Simulation summary

Crystal; Symmetry; Functional; Result; experiment
CaMgOsH6; F-43m; r²SCAN; magnetic moment per atom 0.00 Bohr magnetons per atom; -
hafnium indium carbide MAX phase; #194; GGA-PBEsol; line resistivity at 8 nm linewidth and 300 K (square cross-section) 18.7 μΩ-cm; -
Na3Ir4As4; #217; GGA-PBEsol; "ρ_ph(300 K) along the most conductive axis 50.02 μΩ-cm; electrical resistivity anisotropy ratio (max/min) 1.00; electron-phonon resistivity at 77 K in the Ziman approximation 8.52 μΩ-cm; phonon-limited (1/ρ)(dρ/dT) at room temperature 0.36 % per K; Drude scattering time τ at room temperature 12.9 fs; PBEsol plasma energy 2.76 eV"; -
TlAlO2; #167; r²SCAN; mean atomic volume 14.9 A^3/atom; TlAlO2 (R-3m): volume = 14.90 Å³/atom (diffraction)
Ta3Se2; #139; GGA-PBEsol; resistivity ρ at 300 K 27.4 μΩ-cm; -
Pt2PdSi; #140; r²SCAN; heat of formation -0.52 eV atom⁻¹; -
La3MgSb2; #115; r²SCAN; heat of formation -0.96 eV atom⁻¹; -
CdIn2S4; Fd-3m; r²SCAN; "ρ 4.80 g/cm3; energy relative to the most stable decomposition products -35 meV per atom; atomization energy per atom 3.34 eV atom⁻¹"; density = 4.85 g/cm³ (cadmoindite, given as specific gravity)